First-principles data

Co4 Hf1 Ni4 Zr1 (space group Cmmm) / PBEsol / atomic volume 12.9 Å3/atom
Ga1 In1 P1 Sb1 (space group P3m1) / PBE / atomic volume 28.2 Å3/atom
Hf1 N6 Ta3 Zr2 (space group Pmm2), -0.5% (010) biaxial strain / PBE / atomic volume 11.3 Å3/atom
LiSbSe2 (space group Cm) / PET-OMAD-S+D3(BJ) (machine-learned potential) / atomic volume 21.7 Å3/atom
Ca2 Cr2 O5 (space group Pbam), -2% (001) biaxial strain / r2SCAN (remark: not the ground state) / atomic volume 11.3 Å3/atom
Au1 Cu2 In3 (space group P-3m1) / PET-OMat-S (machine-learned potential) / atomic volume 20.7 Å3/atom
Al1 Ga1 N1 P1 (space group R3m), at a pressure of 5 GPa / PBEsol / atomic volume 14.5 Å3/atom
O2 Si1 (space group P6422), +1.2% uniaxial deformation along [1-100] / non-SCC DFTB (tight binding) / atomic volume 13.1 Å3/atom [expt.: unstrained O2 Si1 (P6222): volume = 13.23 Å³/atom (diffraction)]
Ag1 Cu1 O1 (space group Cmme) / PBEsol / atomic volume 14.6 Å3/atom
PtGe2 (space group Pnnm) / PET-OMat-S (machine-learned potential) / atomic volume 18.2 Å3/atom [expt.: volume = 17.39 Å³/atom (diffraction)]
Mn3 N1 Rh1 (space group Pm-3m), at a pressure of 6 GPa / LDA / atomic volume 9.8 Å3/atom
C1 Ge3 Si3 Sn1 (space group Cm) / PET-MAD-S 1.6 (machine-learned potential) / atomic volume 19.4 Å3/atom
SnSiGe2 (space group P3m1), +1.5% biaxial strain in the (0001) plane / GFN1-xTB (tight binding) / atomic volume 26.0 Å3/atom
ordered Zr0.5Hf0.5O2 (space group P-4m2), +2% (001) biaxial strain / RPBE / atomic volume 12.1 Å3/atom
Hg1 Se1 (space group P3221) / LDA / atomic volume 24.3 Å3/atom [expt.: Hg1 Se1 (F-43m): volume = 28.15 Å³/atom (diffraction)]
ZrMoGeSi3 (space group Amm2) / PBEsol / atomic volume 15.1 Å3/atom